Compound	Symmetry	Case	Functional	Remark	Result	lab value
orthorhombic Na4Fe4PAs3	No. 25	-	PET-OMat-S (machine-learned potential)	-	ΔH_f -0.33 eV atom⁻¹	-
orthorhombic ordered In0.625Sc0.375N	No. 35	-	DFT-PBEsol	-	average volume per atom 15.0 Å³ per atom	-
Li3Bi	P63/mmc	+2.4% uniaxial strain along [11-20]	PET-OMat-S (machine-learned potential)	without LO-TO splitting	highest Γ-point phonon frequency 388 1/cm	-
trigonal HfSi3C2Ge2	No. 156	-	DFT-PBE	-	ΔH_f 0.14 eV atom⁻¹	-
Ca3AsBr3	Pm-3m	-	DFT-PBEsol	-	Hill-averaged Poisson ratio 0.235; polycrystalline P-wave velocity 4.429 km s⁻¹; transverse elastic wave velocity in the polycrystal 2.607 km s⁻¹; Debye temperature Θ_D from the average sound velocity 280.7 K	-
Hf2TiN3	I4/mmm	-	DFT-PBEsol	-	ΔH_f -1.94 eV atom⁻¹	-
orthorhombic BaSrRu2O6 (barium strontium ruthenium oxide)	No. 44	-	DFT-PBEsol	-	DOS within ~0.2 eV of E_F 0.508 states/eV per atom; spin polarisation of the electronic states near the Fermi level -11.16 %; maximum atom-resolved spin moment 1.140 μB	-
NbWSe4	-	sheet, on the lattice of NbWS4	DFT-PBEsol	-	DOS within ~0.2 eV of E_F 0.658 states/eV per atom	-
trigonal Li2PbMgAsPO8	No. 143	-	revPBE+D3(BJ)	doubtful	directionally averaged hole effective mass (harmonic mean) 3.946 m₀	-
orthorhombic Cu2GeSe3	-	-1% biaxial strain in the (001) plane	DFT-PBE	-	average volume per atom 22.3 Å³ per atom	unstrained Cu2GeSe3 (Cc): volume = 21.48 Å³/atom (293 K, diffraction)
tetragonal Cu5FBr4	No. 139	at 6 GPa	GFN1-xTB (tight binding)	-	average volume per atom 18.1 Å³ per atom	-
cubic Ag-In compound AgIn2	No. 225	-	DFT-r2SCAN	-	ΔH_f -0.06 eV atom⁻¹	-
tetragonal Sr2TiHfO6 (strontium titanium hafnium oxide)	No. 123	-	DFT-PBEsol	-	density 6.380 g/cm3; mean nearest-neighbour (NN) spacing 2.134 Å; lattice parameter a 4.028 Å; c-axis length 7.980 Å; average distance from the Hf site to its 6 nearest neighbors 2.036 Å	-
trigonal WTaS2Se2	No. 164	-	PBE+D3(BJ)	-	DOS within ~0.4 eV of E_F 0.327 states/eV per atom	-
tetragonal Mg2PbPBr3	No. 123	-	DFT (LDA)	-	density 4.937 g/cm3; mean nearest-neighbour (NN) spacing 2.803 Å; lattice parameter a 5.606 Å; c-axis length 5.636 Å; average distance from the Pb site to its 6 nearest neighbors 2.808 Å	-
hexagonal GaBNAs	No. 187	-	r2SCAN+D3(BJ)	-	minimum optical phonon frequency ω_min at the Γ point (imaginary modes negative) 32.74 1/cm	-
ScCuOTe	Pmm2	-	DFT-r2SCAN	-	average volume per atom 18.4 Å³ per atom	-
MgGeO2	P4mm	-	rev-vdW-DF2	-	ΔH_f -1.82 eV atom⁻¹	-
cubic Ba2TiSnO6 (barium titanium tin oxide)	No. 225	-	DFT-PBE	-	static k value 37.0	-
cubic Pb2HfRuO6 (lead hafnium ruthenium oxide)	No. 225	-	MACE-MPA-0 (machine-learned potential)	-	minimum optical phonon frequency ω_min at the Γ point (imaginary modes negative) -110.8 1/cm	-
orthorhombic HfSn3O8 (hafnium tin oxide)	No. 25	-	HSE06@PBE	-	calculated VBM–CBM gap 2.86 eV	-
FeNiP2Br2	Pm	-	DFT-PBEsol	-	minimum distance from Ni to its nearest neighbors 2.182 Å; distance from nickel to the furthest atom in its first coordination sphere 2.448 Å	-
tetragonal SnSi2 (tin silicide)	No. 119	+1.6% biaxial strain in the (110) plane, other dimensions held	PET-MAD-S 1.6 (machine-learned potential)	-	minimum optical phonon frequency ω_min at the Γ point (imaginary modes negative) 73.79 1/cm	-
trigonal ZrNb3Al2C2 (zirconium niobium aluminum carbide)	No. 156	at 6 GPa	DFT-r2SCAN	-	DOS within ~0.2 eV of E_F 0.356 states/eV per atom	-
tetragonal In-Sn compound In3Sn	No. 139	-	DFT-r2SCAN	-	DOS within ~0.2 eV of E_F 0.417 states/eV per atom; Fermi velocity averaged over the Fermi surface 12.40 10⁵ m/s	-
orthorhombic ordered Hf0.5Zr0.5O2	No. 59	+1.6% uniaxial strain along [001]	DFT-PBE	-	E(ε) − E(0) 1.929 meV per atom; σ (uniaxial, tension positive) 3.700 GPa	-
trigonal Mg3SSeTe	No. 156	-	PET-OMat-S (machine-learned potential)	-	Hill-averaged shear modulus G_H 14.74 GPa; Hill-averaged Young's modulus 39.63 GPa; C11 66.36 GPa; C12 32.25 GPa; C13 27.13 GPa; C33 75.59 GPa	-
hexagonal Ni-Cu-Sn compound Ni3Cu3Sn2	No. 187	-	DFT-PBEsol	-	DOS within ~0.2 eV of E_F 0.520 states/eV per atom	-
monoclinic Mg-Ni-Zn compound Mg17NiZn11	No. 8	-	DFT-PBE	-	lattice parameter a 10.21 Å; lattice constant b 14.47 Å; c-axis length 8.832 Å; lattice parameter β (conventional cell) 125.0 degrees	-
orthorhombic KNa2Cl3 (potassium sodium chloride)	No. 71	+3% uniaxial strain along [100]	DFT (LDA)	-	calculated VBM–CBM gap 4.81 eV	-
rhombohedral PtCo3Si4 (platinum cobalt silicide)	No. 146	-	PET-OMat-S (machine-learned potential)	without LO-TO splitting	highest Γ-point phonon frequency 393 1/cm	-
tetragonal Zn4GeSiO8	No. 82	-1% uniaxial strain along [110]	DFT-PBE	-	E(ε) − E(0) 0.437 meV per atom; σ (uniaxial, tension positive) -1.145 GPa	-